{"compound": "MnI2", "space_group": "P-3m1", "system": "at 4 GPa", "method": "hybrid DFT (HSE06)", "remark": "not the ground state", "theoretical band gap [eV]": 2.62, "lab value": "MnI2 (P-3m1): band gap 4.4 eV (film, 1 layer, scanning tunnelling microscopy and spectroscopy)"}
{"compound": "trigonal scandium copper gallium oxide ScCu2GaO4", "space_group": "P-3m1, No. 164", "system": "biaxial ε∥ = +1.5%, (0001) plane", "method": "hybrid DFT (HSE06)", "theoretical smallest direct gap [eV]": 3.230}
{"compound": "tetragonal lithium copper bromide LiCuBr2", "space_group": "P-4m2, No. 115", "system": "biaxial ε∥ = +0.75%, (001) plane", "method": "PBE+D3(BJ)", "strain normal to the (001) plane [%]": -1.341}
{"compound": "trigonal Zr2GeO6", "space_group": "P-3m1, No. 164", "method": "SevenNet-l3i5+D3(BJ) (machine-learned potential)", "shear modulus (Hill average) [GPa]": 65.52, "Young's modulus (Hill average) [GPa]": 180.1, "elastic constant C11 [GPa]": 314.3, "elastic constant C12 [GPa]": 191.8, "elastic constant C13 [GPa]": 210.8, "elastic constant C33 [GPa]": 296.8}
{"compound": "WSnSe4", "space_group": "P-6m2", "method": "vdW-DF-cx", "density of states within about 0.2 eV of the Fermi level [states/eV per atom]": 0.333}
{"compound": "triclinic Ag2ZnSiSe4", "space_group": "P1, No. 1", "method": "DFT-PBE", "volume [Å³ per atom]": 25.0}
{"compound": "gamma-TiAl", "space_group": "P4/mmm, No. 123", "method": "SevenNet-l3i5 (machine-learned potential)", "lowest optical phonon at the zone centre (negative if imaginary) [cm⁻¹]": 260.5}
{"compound": "monoclinic HfZrSiPd", "space_group": "Pm, No. 6", "method": "PET-MAD-S 1.6 (machine-learned potential)", "bulk modulus [GPa]": 142}
{"compound": "cubic bismuth silicide BiSi3", "space_group": "Im-3m, No. 229", "system": "biaxial ε∥ = -1%, (001) plane", "method": "DFT-PBEsol", "volume [Å³ per atom]": 20.1}
{"compound": "tetragonal LiZnPS4", "space_group": "I-4, No. 82", "system": "biaxial ε∥ = -4.5%, (001) plane", "method": "DFT (LDA)", "energy relative to the unstrained cell [meV/atom]": 8.041, "mean in-plane stress, positive in tension [GPa]": -1.453}
{"compound": "tetragonal BiFeO2S", "space_group": "P4mm, No. 99", "method": "DFT-PBE", "remark": "not the ground state", "largest spin moment on one atom [μB]": 3.606}
{"compound": "SrPbPBr", "system": "sheet, on the lattice of SrPbPI", "method": "PBE0@PBE", "remark": "doubtful", "electron affinity [eV]": 4.31}
{"compound": "tetragonal GeBiSbS4", "space_group": "I-4m2, No. 119", "method": "DFT (r2SCAN)", "remark": "doubtful: it includes the strain energy of another functional's geometry", "formation energy [eV per atom]": -0.19}
{"compound": "rhombohedral CrNbCSi", "space_group": "R3m, No. 160", "method": "vdW-DF-cx", "net magnetic moment [μB per atom]": 0.11}
{"compound": "trigonal Mg8S7Se", "space_group": "P3m1, No. 156", "system": "+1% strain along the [1-100] axis, no transverse cell relaxation", "method": "SevenNet-l3i5 (machine-learned potential)", "energy relative to the unstrained cell [meV/atom]": 0.619, "uniaxial stress, positive in tension [GPa]": 0.840}
{"compound": "tetragonal CoPd2Fe intermetallic", "space_group": "P4/mmm, No. 123", "method": "DFT-PBE", "density of states at the Fermi level [states/eV per atom]": 0.795, "mean Fermi velocity [10⁵ m/s]": 3.311, "spin polarisation near the Fermi level [%]": -64.58, "largest spin moment on one atom [μB]": 3.094}